{"compound": "HfCoSi2", "space_group": "Cmcm", "system": "(100) surface, 9.3 Å film", "method": "r²SCAN", "surface formation energy [J m-2]": 1.97}
{"compound": "LiNaTe", "space_group": "Pnma", "system": "(001) facet, 8.3 Å film", "method": "PBEsol", "ionisation energy [eV]": 3.97}
{"compound": "zirconium diselenide", "space_group": "R-3m", "system": "2D sheet, 1 layer", "expt.": "ZrSe2 (P-3m1): electron affinity 5.02 eV ((001) face, photoemission threshold minus known band gap)", "method": "TASK", "EA [eV]": 4.79}
{"compound": "Zr2Ti3NbN6", "space_group": "Pm", "method": "HSE06", "density of states N(E) averaged over approximately EF ± 0.4 eV [states/eV per atom]": 0.317}
{"compound": "Sr4O3F2", "space_group": "C2/m", "system": "(010) facet, 3.6 Å film", "method": "LDA", "EA [eV]": 0.56}
{"compound": "Cu2CoZr", "space_group": "I4/mmm", "system": "(100) facet, 3.6 Å film", "method": "HSE06", "work function [eV]": 3.62}
{"compound": "ScSeCl", "space_group": "Pmmn", "system": "sheet, 3 layers", "method": "HSE06+D3", "EA [eV]": 4.22}
{"compound": "RbF2", "space_group": "I4/mmm", "system": "Ba dopant on a Rb site (Ba_Rb), 1 in 8", "method": "PBEsol", "density of states N(E) averaged over approximately EF ± 0.4 eV [states/eV per atom]": 0.846}
{"compound": "Ga5VTi4", "space_group": "P4/mmm", "system": "(110) facet, 5.8 Å film", "method": "PBEsol", "work function [eV]": 4.17}
{"compound": "SnCu4SiSe2Te4", "space_group": "Cm", "method": "AM05", "density of states N(E) averaged over approximately EF ± 0.4 eV [states/eV per atom]": 0.315}
{"compound": "Ni2CoRu3", "space_group": "Cm", "system": "(010) facet, 6.5 Å film", "method": "r²SCAN", "remark": "doubtful", "work function [eV]": 4.47}
{"compound": "HfTiWGe6", "space_group": "P2", "system": "neutral Ti-on-W antisite, 36-atom cell", "method": "MS0", "density of states N(E) averaged over approximately EF ± 0.4 eV [states/eV per atom]": 0.316}
{"compound": "NiTiSb", "space_group": "F-43m", "system": "Co dopant on a Ni site (Co_Ni), 1 in 8", "method": "r²SCAN", "density of states N(E) averaged over approximately EF ± 0.4 eV [states/eV per atom]": 1.100}
{"compound": "AlInScN3", "space_group": "P3m1", "system": "neutral Al monovacancy (V_Al) (site 1 of 2), 36-atom cell, from the pure elements", "method": "PBEsol", "defect formation enthalpy ΔHf [eV]": 8.57}
{"compound": "NiPdFe", "space_group": "I4mm", "method": "PET-OMat-S (machine-learned potential)", "GH [GPa]": 68.51, "VRH Young's modulus [GPa]": 178.9, "elastic stiffness constant C11 [GPa]": 262.2, "elastic stiffness constant C12 [GPa]": 66.60, "elastic stiffness constant C13 [GPa]": 128.5, "elastic stiffness constant C33 [GPa]": 210.4}
{"compound": "yttrium(III) telluride", "space_group": "Fddd", "method": "HSE06", "calculated largest spacing between adjacent energy levels near the Fermi level [eV]": 1.282, "calculated energy of the lowest unoccupied state relative to the highest occupied state [eV]": 1.282}